formula & space group & theory & remark & average volume per atom [Å³ per atom] & experiment \\
\hline
ordered Hf0.25Ti0.25Zr0.5O2 & P-42m & PBEsol & - & 11 & - \\
CGe7Si8 & Pm & PBE & - & 21 & - \\
AsIn2O5 & P-1 & MACE-MPA-0 (machine-learned potential) & - & 14 & - \\
Co & Fm-3m & WC & - & 10 & volume = 11.17 Å³/atom (diffraction) \\
Se & Pm-3m & PBEsol & - & 22 & Se (P21/c): volume = 30.28 Å³/atom (diffraction) \\
GaS & R-3m & SevenNet-l3i5+D3(BJ) (machine-learned potential) & - & 21 & GaS (P63/mmc): volume = 21.57 Å³/atom (diffraction) \\
Si7Ge & Cm & r2SCAN & - & 20 & - \\
Ca2AgGa & Amm2 & PBEsol & - & 26 & - \\
GeTiY & P4/nmm & PBEsol & - & 20 & volume = 20.85 Å³/atom (diffraction) \\
ordered Mg0.75Zn0.125Cd0.125O & Cm & PBEsol & - & 12 & - \\
ordered Zr0.5Hf0.5O2 & P2/c & PET-OMat-S+D3(BJ) (machine-learned potential) & - & 14 & - \\
Bi4InSbTe9 & Cm & MACE-MPA-0+D3(BJ) (machine-learned potential) & - & 33 & - \\
InGa3O6 & R3 & PBEsol+D3(BJ) & - & 10 & - \\
HfIn2O7Si & Cm & PBEsol & - & 14 & - \\
CdMnSSe & R3m & PBEsol & not the ground state & 19 & - \\
ε-FeSi & P213 & MACE-MPA-0 (machine-learned potential) & - & 11 & - \\
MnNiP & Pnma & LDA & - & 11 & - \\
CuAgTi3TeP6O24 & R3 & PBEsol & - & 13 & - \\
β-N4Sn3 & - & r2SCAN & - & 17 & - \\
ordered GaSb0.75As0.25 & P-43m & PBEsol & - & 27 & - \\
AgCo2Cu & Cm & EAM (force field) & - & 13 & - \\
antifluorite Mg2Si & - & LDA & - & 21 & volume = 21.22 Å³/atom (diffraction) \\
S4SnTi & Imma & PBEsol & - & 22 & - \\
GeHf3N8Si2 & Pm & PBE & - & 14 & - \\
K3Mg2CdF9 & P-3m1 & PET-MAD-S 1.6 (machine-learned potential) & - & 14 & - \\
Si5C3 & P3m1 & MEAM (force field) & - & 13 & - \\
ordered Hf0.5Zr0.5N & P4/mmm & r2SCAN & - & 12 & - \\
AlAsO4 & I-4 & PBEsol & - & 17 & AlAsO4 (P3121): volume = 13.63 Å³/atom (293 K, diffraction) \\
ordered CsMg0.5Cd0.5Br3 & P-3m1 & r2SCAN & - & 34 & - \\
CsCl-type ClK & - & PBEsol & - & 26 & ClK (Fm-3m): volume = 31.15 Å³/atom (diffraction) \\
Cs2Pb2Sn2O7 & P-3 & PBEsol & - & 23 & - \\
ordered Na0.5Li0.5S & C2/m & PBEsol & - & 18 & - \\